Simulation summary

Compound & Symmetry & System & experiment & Theory & Remark & Result \\
\hline
MgLa$_2$Ni$_4$Ge$_3$ & #115 & neutral $\mathrm{V_{La}}$ center, 30-atom cell, from the pure elements & - & r2SCAN+rVV10 & - & formation energy 4.45 eV \\
Hf2WAl2Ga & C2/m & - & - & r2SCAN+SOC & - & density of states within about 0.4 eV of the Fermi level 0.535 states/eV per atom; energy of mixing from Hf2WAl3 and Hf2WGa3 in the R-3m structure -10.19 meV/atom \\
CaMgCu2P2 & P-3m1 & (11-20) surface, 7.9 Å film & - & rMS-RPBEl & - & ionization potential 3.24 eV \\
ZrTi3W2Si4 & Amm2 & - & - & r2SCAN & - & formation energy -0.70 eV/atom \\
BaBi$_3$ & #221 & - & - & PBEsol & - & volume 32.5 Å³/atom \\
Cr2GaN & P63/mmc & Al substituting for Cr, 1 in 16 & - & PBEsol+DMFT & - & largest lasting moment of a d shell in the paramagnet 1.531 μB; largest instantaneous moment of a d shell 2.439 μB \\
ScHfPd6 & P4/mmm & Co substituting for Pd (next to 8 Pd and 4 Sc), 1 in 24 & - & r2SCAN & - & lattice constant a 3.977 Å; lattice constant c 7.904 Å; mean distance from the doped site to its 12 nearest neighbours 2.795 Å; change in volume per atom -0.577 % \\
ordered Mg$_{0.25}$Cd$_{0.375}$Zn$_{0.375}$S & #6 & neutral $\mathrm{V_{Cd}}$ center (site 2 of 3), 32-atom cell, from the pure elements & - & PBEsol & - & formation energy 4.02 eV \\
RhPd$_3$Ge$_4$ & #6 & neutral $\mathrm{V_{Rh}}$ center, 32-atom cell, from the pure elements & - & PET-MAD-S 1.6 (machine-learned potential) & - & formation energy 2.04 eV \\
BeZn$_3$Te$_2$S$_2$ & #35 & - & - & PBEsol & - & volume 21.9 Å³/atom \\
ordered CsK$_{0.5}$Rb$_{0.5}$HgTe & #93 & - & - & WC & doubtful: it includes the strain energy of another functional's geometry & formation energy -0.71 eV/atom \\
ordered Sr$_{0.75}$Ca$_{0.25}$Zn & #123 & $\mathrm{Hf_{Ca}}$ center, 1 in 4 & - & r2SCAN & - & lattice constant a 3.787 Å; lattice constant c 15.27 Å; mean distance from the doped site to its 8 nearest neighbours 2.834 Å; change in volume per atom -2.389 % \\
(110) Pt$_5$Al surface & #123 & 5.9 Å film & - & PBEsol & - & work function 5.44 eV \\
NbTi$_5$C$_6$ & #164 & neutral $\mathrm{O_{i}}$ center, 48-atom cell & - & SG4 & - & density of states within about 0.4 eV of the Fermi level 0.221 states/eV per atom \\
NbW2Mo5 & I4/mmm & - & - & HSE06 & - & volume 15.7 Å³/atom \\
TaV3Te8 & R-3m & sheet, 1 layer & - & r2SCAN+D3(BJ) & - & magnetic moment 0.39 μB/atom \\
hcp cobalt & #194 & $\mathrm{Ti_{Co}}$ center, 4.17% Ti & - & PBEsol & doubtful & density of states within about 0.4 eV of the Fermi level 1.034 states/eV per atom; spin polarisation near the Fermi level -38.91 %; net spin moment of the cell 33.11 μB; largest spin moment on one atom 1.597 μB \\
MgHfZn11 & P-1 & - & - & HISS & - & density of states within about 0.4 eV of the Fermi level 0.184 states/eV per atom \\
Hf$_5$ZrC$_6$ & #164 & - & - & r2SCAN & - & lattice constant a 3.284 Å; lattice constant c 16.12 Å \\
LiLa$_2$ReO$_6$ & #14 & neutral $\mathrm{V_{O}}$ center (site 2 of 3), 40-atom cell & - & r2SCAN & doubtful & net spin moment of the cell 10 μB \\
ordered Ba$_{0.8}$Sr$_{0.2}$Au & #123 & - & - & PET-MAD-S 1.6 (machine-learned potential) & without LO-TO splitting & highest zone-center phonon 137 cm-1 \\
Al$_3$N$_2$P & #8 & $\mathrm{Ge_{Al}}$ center (site 5 of 6), 1 in 36 & - & r2SCAN & - & lattice constant a 12.47 Å; lattice constant b 3.346 Å; lattice constant c 7.991 Å; mean distance from the doped site to its 2 nearest neighbours 1.896 Å; change in volume per atom 0.491 % \\
Ba$_2$Cu$_3$AgO$_4$ & #12 & - & - & MACE-MPA-0 (machine-learned potential) & - & bulk modulus 60 GPa \\
(11$\bar{2}$0) Al$_2$B$_2$P$_3$As surface & #156 & 8.8 Å film & - & r2SCAN & - & ionization potential 5.25 eV \\
CrGa$_2$S$_4$ & #164 & - & - & sX-LDA & - & largest spin moment on one atom 3.844 μB \\
ThPb$_3$ & - & (111) film, about 11 Å thick & - & optB86b-vdW & - & density of states within about 0.2 eV of the Fermi level 0.815 states/eV per atom \\
Y$_3$C & #166 & - & - & r2SCAN & - & density of states within about 0.2 eV of the Fermi level 1.099 states/eV per atom; mean Fermi velocity 1.785 10⁵ m/s \\
KInS & Cmcm & (001) surface, 6.0 Å film & - & HISS & doubtful: it includes the strain energy of another functional's geometry & surface energy 0.21 J/m2 \\
(110) CsCl$_2$ surface & #139 & 10.0 Å film & - & HSE12s & - & calculated band gap 4.16 eV \\
Ca$_3$Al$_4$Sn$_2$ & #157 & - & - & OFR2 & - & density of states within about 0.4 eV of the Fermi level 0.329 states/eV per atom \\
gamma-GaSe & R3m & In substituting for Se (site 2 of 2), 1 in 14 & undoped GaSe (R3m): band gap = 2.1 eV (Photoluminescence) & MS0 & - & calculated widest gap near the Fermi level 0.217 eV; calculated gap between filled and empty levels 0.000 eV \\
(100) double perovskite SFMO surface & #87 & 11.0 Å film & - & PBEsol & - & work function 4.16 eV \\